Computed values

Formula	Space group	Functional	Result	measured
scheelite-type barium molybdate	-	GGA-PBEsol	calculated energy gap 4.05 eV	optical gap 4.5 eV (scheelite, powder, ball-milled 5 h at 500 rpm, crystallite size 24 nm, UV-Vis absorption)
orthorhombic MoIr5	No. 65	PET-OMat-S (machine-learned potential)	VRH shear modulus G 197.3 GPa; Hill-averaged Young's modulus 492.7 GPa; ν (Hill average) 0.248; longitudinal sound velocity v_l (polycrystalline) 5.432 km/s; S-wave velocity of the polycrystalline material 3.142 km/s; Debye temperature Θ_D from the average sound velocity 424.5 K	-
monoclinic C6H5ClN2O2	No. 7	rVV10	lattice parameter a 11.08 angstrom; unit-cell edge length b 3.684 angstrom; lattice parameter c 16.81 angstrom; density 1.686 g/cm³; average distance from each atom to its closest neighbor 1.204 angstrom; ∠(a, c) of the conventional cell 97.80 °	a = 11.272, b = 3.802, c = 17.016 Å (single crystal, 293 K, single-crystal diffraction, on the paper's own axes)
hexagonal AuCuIn	No. 187	r2SCAN+rVV10	DOS within ~0.4 eV of E_F 0.247 states/eV per atom	-